CaTi4S8 (space group R-3m), -1% uniaxial strain along [11-20] / PET-OMat-S (machine-learned potential) / volume 21.2 Å³ per atom
Ti2N2O (space group Cc) / DFT (PBEsol) / volume 10.3 Å³ per atom
YGaN$_{2}$ (space group #156), -1.2% (0001) biaxial strain / DFT (PBEsol) / volume 14.5 Å³ per atom
Ni2Cu3Al2 (space group R3m), -1% biaxial strain in the (0001) plane / EAM (force field) (remark: doubtful: it relaxed to a cell whose proportions differ from the given one's by over 8%) / volume 12.7 Å³ per atom
fluorite zirconium dioxide / DFT (PBEsol) / volume 10.9 Å³ per atom [experimental value: volume = 11.34 Å³/atom (diffraction)]
MgCd$_{2}$Zn$_{2}$HgO$_{6}$ (space group #8) / DFT (PBEsol) / volume 14.1 Å³ per atom
InAlPAs (space group #25), +3% (001) biaxial strain / PET-OMat-S (machine-learned potential) / volume 25.5 Å³ per atom
Li2GeMoO6 (space group R-3), at 8 GPa / DFT-LDA / volume 8.9 Å³ per atom
C15 CaPt2 (space group Fd-3m) / DFT (PBE) / volume 19.1 Å³ per atom
In$_{5}$ScN$_{6}$ (space group #157) / PET-MAD-S 1.6 (machine-learned potential) / volume 15.4 Å³ per atom
TaPbSe$_{2}$ (space group #187), at 3 GPa / DFT (PBEsol) / volume 22.8 Å³ per atom [experimental value: TaPbSe2 (P-6m2) at ambient pressure: volume = 23.96 Å³/atom (diffraction)]
Sr$_{2}$Ag$_{2}$AsPb (space group #187) / DFT (PBE) / volume 28.7 Å³ per atom
silicon carbide (space group #44) / MACE-MPA-0 (machine-learned potential) / volume 11.4 Å³ per atom [experimental value: SiC (R3m): volume = 10.33 Å³/atom (diffraction)]
ZnHgSeTe (space group #160) / DFT-LDA / volume 27.9 Å³ per atom
cubic perovskite lithium barium hydride / PET-MAD-S 1.6 (machine-learned potential) / volume 12.7 Å³ per atom
ZrHfSi2 (space group Pmmm) / PET-OMat-S (machine-learned potential) / volume 18.0 Å³ per atom
β-magnesium arsenide, -1% (10$\bar{1}$0) biaxial strain / PET-MAD-S 1.6+D3(BJ) (machine-learned potential) / volume 20.4 Å³ per atom [experimental value: unstrained Mg3As2 (Pn-3m): volume = 22.70 Å³/atom (diffraction)]
K$_{2}$NaScF$_{6}$ (space group #123), P4/mmm site ordering, fraction of unlike pairs = 33% / AM05 / volume 16.0 Å³ per atom [experimental value: K2NaScF6 (Fm-3m): volume = 15.20 Å³/atom (diffraction)]
AlBN$_{2}$ (space group #187) / DFT-LDA / volume 11.9 Å³ per atom
AlGa$_{2}$N$_{3}$ (space group #36), +2.4% uniaxial strain parallel to [010] / WC / volume 11.3 Å³ per atom
HfSnO4 (space group I41/a) / DFT (PBEsol) / volume 11.2 Å³ per atom
yttrium oxytelluride (space group #139) / CHGNet 0.3.0+D3(BJ) (machine-learned potential) / volume 18.7 Å³ per atom
Ga3P2As (space group Imm2) / r2SCAN meta-GGA / volume 21.3 Å³ per atom
Pb$_{2}$TiSnO$_{6}$ (space group #99), +1.2% (110) biaxial strain / MACE-MPA-0 (machine-learned potential) / volume 13.8 Å³ per atom